Computed values

## Cu3Ge [P-6m2]
DFT-PBEsol results
unit-cell edge length a: 2.691 Å
lattice parameter c: 8.199 Å
theoretical density: 8.505 g/cm^3
average nearest-neighbour interatomic distance: 2.547 Å
minimum distance from Cu to its nearest neighbors: 2.522 Å
longest Cu–neighbour distance in the first coordination sphere: 2.691 Å

## Ge2As2Te5 [P-3m1], +1% uniaxial strain along [11-20]
rev-vdW-DF2 results
unit-cell edge length a: 4.154 Å
lattice parameter c: 16.61 Å
theoretical density: 6.206 g/cm^3
average nearest-neighbour interatomic distance: 2.915 Å
minimum distance from Ge to its nearest neighbors: 2.957 Å
longest Ge–neighbour distance in the first coordination sphere: 2.990 Å
measured: unstrained Ge2As2Te5 (trigonal, P-3m1): a = 4.084, c = 17.01 Å, density 6.3 g/cm³ (X-ray density)

## Zr2Ta3C5 [C2/m], +0.75% biaxial strain in the (001) plane
DFT-PBEsol results
unit-cell edge length a: 10.69 Å
cell parameter along the b axis: 3.225 Å
lattice parameter c: 7.834 Å
theoretical density: 11.13 g/cm^3
average nearest-neighbour interatomic distance: 2.239 Å
minimum distance from C to its nearest neighbors: 2.219 Å

## GeSi5N8 [R-3m], -2% biaxial strain in the (0001) plane
DFT-PBEsol results
unit-cell edge length a: 5.418 Å
lattice parameter c: 13.68 Å
theoretical density: 4.658 g/cm^3
average nearest-neighbour interatomic distance: 1.795 Å
minimum distance from N to its nearest neighbors: 1.750 Å
longest N–neighbour distance in the first coordination sphere: 1.934 Å

## ordered PtGe0.25Si0.75 [Pm], -1% [010] uniaxial strain
DFT-PBE results
unit-cell edge length a: 5.735 Å
cell parameter along the b axis: 3.612 Å
lattice parameter c: 6.071 Å
theoretical density: 12.37 g/cm^3
average nearest-neighbour interatomic distance: 2.448 Å
minimum distance from Pt to its nearest neighbors: 2.422 Å

## Pd-Cu compound Pd2Cu3 [P4/mmm]
DFT (LDA) results
unit-cell edge length a: 2.939 Å
lattice parameter c: 14.24 Å
theoretical density: 10.90 g/cm^3
average nearest-neighbour interatomic distance: 2.508 Å

## In2GaAlS6 (indium gallium aluminum sulfide) [P-6m2], 1.5 GPa
DFT-PBE results
unit-cell edge length a: 3.971 Å
lattice parameter c: 15.40 Å
theoretical density: 4.095 g/cm^3
average nearest-neighbour interatomic distance: 2.444 Å
minimum distance from In to its nearest neighbors: 2.666 Å
longest In–neighbour distance in the first coordination sphere: 2.672 Å

## MnZn2Te3 (manganese zinc telluride) [Cm]
DFT-PBE results
unit-cell edge length a: 7.611 Å
cell parameter along the b axis: 13.22 Å
lattice parameter c: 4.367 Å
theoretical density: 5.245 g/cm^3
average nearest-neighbour interatomic distance: 2.682 Å
β angle of the conventional unit cell: 125.0 degrees

## GaSc2AlB2N6 [Cm]
DFT-PBE results
unit-cell edge length a: 10.60 Å
cell parameter along the b axis: 2.978 Å
lattice parameter c: 8.114 Å
theoretical density: 3.846 g/cm^3
average nearest-neighbour interatomic distance: 1.734 Å
β angle of the conventional unit cell: 99.68 degrees

## TlPbCl2Br [Pmma], 1.5 GPa
DFT-PBEsol results
unit-cell edge length a: 14.37 Å
cell parameter along the b axis: 3.955 Å
lattice parameter c: 5.765 Å
theoretical density: 5.701 g/cm^3
average nearest-neighbour interatomic distance: 2.904 Å
minimum distance from Cl to its nearest neighbors: 2.838 Å

## CuPt-ordered GaAs0.5Sb0.5, -1.5% [0001] uniaxial strain
DFT-PBEsol results
unit-cell edge length a: 4.181 Å
lattice parameter c: 20.13 Å
theoretical density: 5.495 g/cm^3
average nearest-neighbour interatomic distance: 2.493 Å
minimum distance from As to its nearest neighbors: 2.434 Å
longest As–neighbour distance in the first coordination sphere: 2.520 Å

## EuNi5As3 (europium nickel arsenide) [Cmcm]
PBE+U results
unit-cell edge length a: 3.755 Å
cell parameter along the b axis: 12.22 Å
lattice parameter c: 11.87 Å
measured: a = 3.738, b = 12.198, c = 11.824 Å (orthorhombic LaCo5P3-type, 300 K, single crystal XRD, on the paper's own axes)